With GGA-PBEsol, we obtain for a (10-10)-oriented hexagonal La3RhAl3Ge2 surface (space group P-62m) (film 12.5 angstroms in thickness) a density of states within about 0.2 eV of the Fermi level of 0.540 states/eV per atom. Calculations on a (0001) thin film of Co (with a thickness of about 10 Å) with MS1 yield a density of states within about 0.2 eV of the Fermi level of 0.730 states/eV per atom, a spin polarisation near the Fermi level of -60.70 % and a largest spin moment on one atom of 1.818 μB. Calculations on tetragonal Fe5Al4Si (space group P4/mmm) with rMS-RPBEl yield a density of states within about 0.2 eV of the Fermi level of 0.791 states/eV per atom, a spin polarisation near the Fermi level of -68.23 % and a largest spin moment on one atom of 0.848 μB. With r2SCAN+rVV10, we obtain for a (101)-oriented tetragonal Mn2Pd3 surface (space group I4/mmm) (film 9.0 angstroms in thickness) (remark: not the ground state) a density of states within about 0.2 eV of the Fermi level of 0.372 states/eV per atom, a spin polarisation near the Fermi level of -22.57 % and a largest spin moment on one atom of 4.408 μB. Calculations on a (110)-oriented cubic HfPdCuIn surface (space group F-43m) (film 9.1 angstroms in thickness) with HSE yield a density of states within about 0.2 eV of the Fermi level of 0.374 states/eV per atom. Calculations on a (11-20)-oriented hexagonal Sc4GaC2Bi surface (space group P-6m2) (film 5.0 angstroms in thickness) with DFT-LDA yield a density of states within about 0.2 eV of the Fermi level of 0.409 states/eV per atom. Calculations on the (0001) surface of Pt2Ag (space group P-3m1) (14.0 Å film) with r²SCAN yield a density of states within about 0.2 eV of the Fermi level of 0.823 states/eV per atom. With rev-vdW-DF2, we obtain for a free-standing 2D crystal of hexagonal NbTe2 (space group P6_3/mmc) (1 monolayer) a density of states within about 0.2 eV of the Fermi level of 0.782 states/eV per atom. With HSE12, we obtain for a (11-20)-oriented trigonal MoMnGaC surface (space group P-3m1) (film 4.4 angstroms in thickness) a density of states within about 0.2 eV of the Fermi level of 0.195 states/eV per atom, a spin polarisation near the Fermi level of 48.33 % and a largest spin moment on one atom of 3.726 μB. Calculations on orthorhombic TiAl5 (space group Cmmm) with r²SCAN yield a density of states within about 0.2 eV of the Fermi level of 0.632 states/eV per atom. Calculations on a (010)-oriented monoclinic AuZn5 surface (space group P2_1/m) (film 16.0 angstroms in thickness) with HSE12s yield a density of states within about 0.2 eV of the Fermi level of 0.256 states/eV per atom. Calculations on tetragonal LaPtAs (space group I4_1md) with HSE yield a density of states within about 0.2 eV of the Fermi level of 0.274 states/eV per atom. With r2SCAN+D3(BJ), we obtain for a free-standing 2D crystal of α-Nb3Br8 (2 layers thick) a density of states within about 0.2 eV of the Fermi level of 0.491 states/eV per atom. Calculations on a (11-20)-oriented hexagonal USi2 surface (film 10.0 angstroms in thickness) with GGA-PBEsol yield a density of states within about 0.2 eV of the Fermi level of 2.019 states/eV per atom, a spin polarisation near the Fermi level of 53.41 % and a largest spin moment on one atom of 1.674 μB. Calculations on a (010)-oriented monoclinic PdAgS4 surface (space group P2/c) (film 3.9 angstroms in thickness) with HISS yield a density of states within about 0.2 eV of the Fermi level of 0.274 states/eV per atom. Calculations on tetragonal HfTaAg (space group P4/nmm) with r2SCAN+D3(BJ) yield a density of states within about 0.2 eV of the Fermi level of 0.790 states/eV per atom. With r²SCAN, we obtain for a (001) thin film of PdIn (with a thickness of about 10 Å) a density of states within about 0.2 eV of the Fermi level of 0.326 states/eV per atom. Calculations on a (110)-oriented tetragonal TaCu2Al surface (space group P4/mmm) (film 4.0 angstroms in thickness) with r²SCAN (remark: doubtful) yield a density of states within about 0.2 eV of the Fermi level of 0.640 states/eV per atom. With r²SCAN, we obtain for cubic NbW2Mo (space group F-43m) a density of states within about 0.2 eV of the Fermi level of 0.420 states/eV per atom and a mean Fermi velocity of 7.858 10⁵ m/s. Calculations on MnIr3 (space group P-6m2) with HSE yield a density of states within about 0.2 eV of the Fermi level of 0.656 states/eV per atom and a mean Fermi velocity of 6.344 10⁵ m/s. Calculations on the (10-10) surface of Nb2C (space group P-3m1) (5.4 Å film) with DFT-LDA yield a density of states within about 0.2 eV of the Fermi level of 1.065 states/eV per atom. Calculations on a (010)-oriented orthorhombic SrMgAgAl2 surface (space group Imm2) (film 6.8 angstroms in thickness) with HSE12s yield a density of states within about 0.2 eV of the Fermi level of 0.606 states/eV per atom. Calculations on a (100)-oriented orthorhombic Rh2Pt surface (space group Pnma) (film 10.8 angstroms in thickness) with HSE yield a density of states within about 0.2 eV of the Fermi level of 0.879 states/eV per atom. With GGA-PBEsol, we obtain for a (11-20)-oriented rhombohedral PtFeO2 surface (space group R-3m) (film 6.9 angstroms in thickness) a density of states within about 0.2 eV of the Fermi level of 0.800 states/eV per atom, a spin polarisation near the Fermi level of -30.57 % and a largest spin moment on one atom of 2.893 μB. Calculations on a (101)-oriented tetragonal Ta5Mo2 surface (space group I4/mmm) (film 9.6 angstroms in thickness) with HSEsol yield a density of states within about 0.2 eV of the Fermi level of 0.607 states/eV per atom. With DFT-LDA, we obtain for orthorhombic TiAl2 (space group Pmmn) a density of states within about 0.2 eV of the Fermi level of 0.725 states/eV per atom. With r²SCAN, we obtain for a (001) thin film of Mg3PtPd (film thickness ca. 9 Å, Miller indices {110} in the underlying tetragonal lattice, Zn substitution at the outermost Mg positions) a density of states within about 0.2 eV of the Fermi level of 0.380 states/eV per atom. Calculations on a (010)-oriented monoclinic Fe3Si4 surface (space group C2/m) (film 7.2 angstroms in thickness) with HISS yield a density of states within about 0.2 eV of the Fermi level of 0.227 states/eV per atom, a spin polarisation near the Fermi level of 4.18 % and a largest spin moment on one atom of 2.882 μB. With GGA-PBEsol, we obtain for a (11-20)-oriented rhombohedral ordered LaIn0.25Ga0.75 surface (space group R-3m) (film 8.0 angstroms in thickness) (remark: doubtful: the cell's symmetry or starting geometry may have kept it from a lower structure) a density of states within about 0.2 eV of the Fermi level of 1.174 states/eV per atom. As measured, TiAu (Pmma) has an ordered moment of 0.15 μB (orthorhombic Pmma, for Ti, neutron diffraction). With HSE12s, we obtain for B19 TiAu a density of states within about 0.2 eV of the Fermi level of 0.530 states/eV per atom, a spin polarisation near the Fermi level of -16.00 % and a largest spin moment on one atom of 1.212 μB. Calculations on a (0001) thin film of MoRu2 (ca. 13 Å thick, outermost ruthenium exchanged for cobalt) with HSE12s yield a density of states within about 0.2 eV of the Fermi level of 0.575 states/eV per atom, a spin polarisation near the Fermi level of 8.47 % and a largest spin moment on one atom of 2.472 μB. Calculations on a (100) thin film of Ag4In5 (with a thickness of about 10 Å) with r²SCAN (remark: doubtful) yield a density of states within about 0.2 eV of the Fermi level of 0.362 states/eV per atom.